DFT-LDA gives ordered Sn₀.₅Si₀.₅O₂ in #65 ([001]–[010] shear strain: +4.5%) a harmonic average of the effective mass of holes over crystal directions of 1.324 m_0, an energy difference ΔE with respect to the unstrained lattice of 5.207 meV per atom and a τ of 3.836 GPa.
GGA-PBEsol gives CdMg2CoO4 in Pm a mass per unit volume of 4.615 g/cm^3, an average nearest-neighbor distance of 1.982 Å, a lattice parameter a of 5.305 Å, a b lattice parameter of 3.316 Å, a c of 5.810 Å and a conventional-cell β of 90.75 deg.
SevenNet-0 (machine-learned potential) predicts that ordered HfVW₀.₅Mo₀.₅ in #12 has a G_VRH of 25.78 GPa and an E_VRH of 73.70 GPa.
r²SCAN predicts that WTiGe in #189 (under 3 GPa) has a DOS near EF (about ±0.2 eV) of 0.763 states/eV per atom.
GGA-PBEsol predicts that ordered W₀.₅Mo₀.₅SSe in #187 (+3% equibiaxial strain in (0001), other strain components zero) (remark: doubtful: the gap is so narrow that the bands may be crossed or inverted) has a computed Eg^dir of 0.360 eV. In the lab, W0.5Mo0.5SSe (alloy, P63/mmc) shows an optical gap of 1.74 eV (nanostructure, UV-Vis absorbance).
DFT-LDA predicts that Cu₂NiCo in #25 (uniaxial [001] strain of +1.5%, laterally clamped) has a total magnetic moment per atom of 0.50 μB per atom.
rSCAN predicts that CsSr2AsI2 in P-6m2 has an E_f of -1.64 eV atom⁻¹.
revPBE gives Ru₂SrGeO₆ in #123 (under 2 GPa) (remark: doubtful) a total magnetic moment per atom of 0.34 μB per atom.
MACE-MPA-0 (machine-learned potential) gives SrCaHfNbO6 in I-4 an E_f of -3.18 eV atom⁻¹.
SCAN predicts that Tl₃Ru in #136 has a harmonic average of the effective mass of holes over crystal directions of 0.179 m_0.
r²SCAN predicts that BaLiAs in #187 (ε_biax = -2.4% in the (0001) plane) has a lowest zone-center optical phonon frequency (negative if imaginary) of 85.68 cm⁻¹.
optB88-vdW predicts that ordered Cd₂Sn₀.₂₅Si₀.₂₅Ge₀.₅ in #139 (remark: doubtful: it includes the strain energy of another functional's geometry) has an E_f of 0.17 eV atom⁻¹.
GGA-PBEsol predicts that Al₄Ni₃Co in #123 (under 1.5 GPa) has a lattice parameter a of 2.838 Å, a c of 11.43 Å, a mass per unit volume of 6.183 g/cm^3, an average nearest-neighbor distance of 2.460 Å, a shortest Al nearest-neighbour distance of 2.450 Å and a distance from Al to its farthest first-shell neighbor of 2.475 Å.
GGA-PBEsol predicts that Ga₃Ta₂ in #83 has a DOS near EF (about ±0.2 eV) of 0.476 states/eV per atom, a G_VRH of 55.38 GPa, an E_VRH of 149.0 GPa, a stiffness matrix element C11 of 232.2 GPa, a stiffness matrix element C12 of 99.54 GPa and a stiffness matrix element C13 of 144.6 GPa.
r²SCAN predicts that Al₂Ni in #164 has an E_f of -0.31 eV atom⁻¹.
r²SCAN gives K₄PCl in #166 (remark: doubtful: the gap is so narrow that the bands may be crossed or inverted) a computed Eg^dir of 0.300 eV.